First-principles data

Crystal	Space group	Case	Functional	Result	observed
Cs₂CeBr₆	P3̄m1	using the Cs₂CeCl₆ cell parameters	DD-r2SCANH	calculated smallest valence-to-conduction band gap at the same k-point 3.613 eV	-
GaNbO4	C2/m	+1.5% biaxial strain in the (001) plane	HSE06	calculated smallest valence-to-conduction band gap at the same k-point 5.329 eV	-
C2H4N2O2	P21/c	at 6 GPa	rVV10	calculated smallest valence-to-conduction band gap at the same k-point 3.140 eV	-
Li₂HfF₆	P3̄1m	-	PBEsol	calculated smallest valence-to-conduction band gap at the same k-point 7.693 eV	-
BeCdSeTe	P3m1	-	PBEsol	calculated smallest valence-to-conduction band gap at the same k-point 1.215 eV	-
As4Te5	P21/m	at 2 GPa	HSE06+D3	calculated smallest valence-to-conduction band gap at the same k-point 1.168 eV	-
SnPb5S2Se4	C2/m	-	ωB97X	calculated smallest valence-to-conduction band gap at the same k-point 4.462 eV	-
InSnO₃	P3̄1m	(0001) in-plane biaxial strain of -2.4%, no out-of-plane cell relaxation	HSE06	calculated smallest valence-to-conduction band gap at the same k-point 2.925 eV; optical transition energy (median) 8.322 eV	-
Zn₃InAlS₆	R3	-	PBEsol	calculated smallest valence-to-conduction band gap at the same k-point 1.964 eV	-
C₄H₃N₃	Pc	-	RS-DDH	calculated smallest valence-to-conduction band gap at the same k-point 7.189 eV	-
Sn₂Ge₃Se₂Te₃	C2/m	-	HSE06	calculated smallest valence-to-conduction band gap at the same k-point 0.356 eV	-
Ag₂ZnBr₄	Aem2	-	HSE06	calculated smallest valence-to-conduction band gap at the same k-point 2.643 eV	-
Cd₅ZnS₂Te₄	P3m1	-	r2SCANh	calculated smallest valence-to-conduction band gap at the same k-point 1.132 eV	-
PbCdTe₂	P3m1	-	r2SCAN	calculated smallest valence-to-conduction band gap at the same k-point 1.633 eV	-
Mg₃Al₂Se₆	R3	-	r2SCAN0	calculated smallest valence-to-conduction band gap at the same k-point 4.236 eV	-
C₂H₇NS	Cc	under 4.5 GPa pressure	HSE06+D3	calculated smallest valence-to-conduction band gap at the same k-point 5.477 eV; hole conductivity effective mass (directional harmonic mean) 1.101 m0	-
C₁₂H₁₂CrO₆	R3	under 1.5 GPa pressure	LDA	calculated smallest valence-to-conduction band gap at the same k-point 3.483 eV	-
tetragonal SrTiO3	I4/mcm	-2% biaxial strain in the (001) plane	LDA	calculated smallest valence-to-conduction band gap at the same k-point 2.099 eV	unstrained SrTiO3 (perovskite, I4/mcm): band gap 3.26 eV (single crystal, 3 K, optical absorption)
LaTaO₄	Pbca	biaxially strained by -2.4% in the (001) plane	r2SCAN	calculated smallest valence-to-conduction band gap at the same k-point 3.248 eV	-
C4H20B4Cl2N2O6	P-1	at 3 GPa	vdW-DF3-opt2	calculated smallest valence-to-conduction band gap at the same k-point 3.882 eV	-
AgNa₂Cl₃	P3̄m1	using the KNa₂Cl₃ cell parameters	HSE06	calculated smallest valence-to-conduction band gap at the same k-point 4.177 eV	-
MgCd₃S₃Se	Pmmm	biaxially strained by +0.75% in the (100) plane	HSE06	calculated smallest valence-to-conduction band gap at the same k-point 0.980 eV; strain energy 0.737 meV/atom; mean biaxial stress (tension positive) 1.035 GPa	-
CsHg2InTe4	I222	-	r2SCAN+D3(BJ)	calculated smallest valence-to-conduction band gap at the same k-point 1.722 eV	-
Zn₂Ga₃AlO₈	R3̄m	applied [11̄00]–[0001] shear of +3.6%	HSE06@PBE	calculated smallest valence-to-conduction band gap at the same k-point 4.708 eV	-
K2Al3	I4/mmm	-	HISS+SOC	calculated smallest valence-to-conduction band gap at the same k-point 0.947 eV	-
Na₂Ba₂UO₂S₄	P1̄	biaxially strained by +3% in the (001) plane	HSE06	calculated smallest valence-to-conduction band gap at the same k-point 2.690 eV	-
CsCl₃	R3̄m	-	DD-r2SCANH	calculated smallest valence-to-conduction band gap at the same k-point 6.466 eV	-
ReO3-type WO₃	-	under 5 GPa pressure	r2SCAN	calculated smallest valence-to-conduction band gap at the same k-point 2.077 eV	WO3 (P21/c) at ambient pressure: smallest direct gap 3.5 eV (direct optical gap, photoelectrochemical)
RbPbRhF₆	F4̄3m	-	MS2	calculated smallest valence-to-conduction band gap at the same k-point 2.245 eV	-
Ga2Al3AsSb4	Cm	-1% uniaxial strain along [010]	sX-LDA	calculated smallest valence-to-conduction band gap at the same k-point 0.795 eV	-
W₂CrSe₄Te₂	P3m1	under 6 GPa pressure	HSE06	calculated smallest valence-to-conduction band gap at the same k-point 1.346 eV	-
SnPt₂SSe₅	P3m1	(0001) in-plane biaxial strain of -3.6%, no out-of-plane cell relaxation	HSE06+D3	calculated smallest valence-to-conduction band gap at the same k-point 1.524 eV; strain energy 39.76 meV/atom; mean biaxial stress (tension positive) -8.432 GPa	-